Computed values

Within r²SCANh, BeCd3Mg2Te6 (space group P3m1, trigonal) (ε_biax = -0.5% in the (0001) plane) is found to have a calculated energy band gap of 2.13 eV.
Ir3O8W (space group Immm, orthorhombic) was studied in r²SCAN+rVV10, where its magnetization M equals 0.10 μ_B/atom.
CdCrPt2 (space group P4/mmm, tetragonal) was studied in MACE-MPA-0 (machine-learned potential), where its cell volume per atom equals 16.0 Å³ per atom.
Within HISS, AlHfN6Zr4 (space group C2/m, monoclinic) is found to have a calculated energy band gap of 0.00 eV.
Within LDA, Heusler AlNbRu2 is found to have a N(E) within ~0.2 eV of EF of 0.083 states/eV per atom.
Within r²SCAN, MnNi5 (space group P-62m) (-0.75% biaxial strain in the (0001) plane) is found to have a magnetization M of 1.15 μ_B/atom.
Cu3Mn3Se8 (space group R-3m, rhombohedral) (parallel magnetic moments) was studied in HSE06, where its largest local spin magnetic moment μ_spin equals 3.593 μ_B.
Within HSE06, Ti3Ru (space group Fm-3m) (at 10 GPa) is found to have a magnetization M of 0.79 μ_B/atom.
Within PBEsol, Au7Ga2In2 (space group C2/m, monoclinic) is found to have a lowest q = 0 optical phonon frequency ν_opt (minus sign if imaginary) of 21.49 cm⁻¹.
Within PET-OMAD-S (machine-learned potential), Sc2Y2GaP5 (space group R-3m) is found to have a formation energy from the elements of -1.22 eV atom⁻¹.
BaCu2Ga2Y (space group P-3m1, trigonal) ([1-100] axis strained uniaxially by -1.2%) was studied in r²SCAN, where its unit cell dimension a equals 4.458 Å, its lattice constant c equals 7.852 Å, its crystal density equals 6.005 g/cm^3, its mean nearest-neighbour distance equals 2.782 Å, its shortest Ba nearest-neighbour distance equals 3.562 Å and its distance from barium to the furthest atom in its first coordination sphere equals 3.926 Å.
C6H4Br2O2Se (space group Pc, monoclinic) was studied in MS0, where its calculated energy band gap equals 3.49 eV.
Pt3Pd2In (space group Fddd) (at 10 GPa) was studied in r²SCAN, where its unit cell dimension a equals 5.599 Å, its lattice parameter b equals 7.791 Å, its lattice constant c equals 16.66 Å, its crystal density equals 16.68 g/cm^3, its mean nearest-neighbour distance equals 2.742 Å and its shortest In nearest-neighbour distance equals 2.755 Å.
Within PBEsol, chromium sesquiselenide (Cr2Se3) (space group P-31c, trigonal) is found to have a cell volume per atom of 19.3 Å³ per atom. As measured, Cr2Se3 (R-3) has a volume of 19.49 Å³/atom (diffraction).
silver gallium ditelluride (AgGaTe2) (space group I4/mcm, tetragonal) was studied in r²SCAN, where its crystal density equals 6.721 g/cm^3, its mean nearest-neighbour distance equals 2.811 Å, its unit cell dimension a equals 8.029 Å, its lattice constant c equals 6.636 Å and its average distance from the Ag site to its 10 nearest neighbors equals 3.367 Å. Experiment gives AgGaTe2 (chalcopyrite, I-42d) a density of 5.96 g/cm³.
In2NiYb (space group Cmcm, orthorhombic) ([010] axis strained uniaxially by -3%) was studied in MACE-MPA-0 (machine-learned potential), where its strain energy equals 2.854 meV/atom and its uniaxial stress (+ tensile, − compressive) equals -1.444 GPa.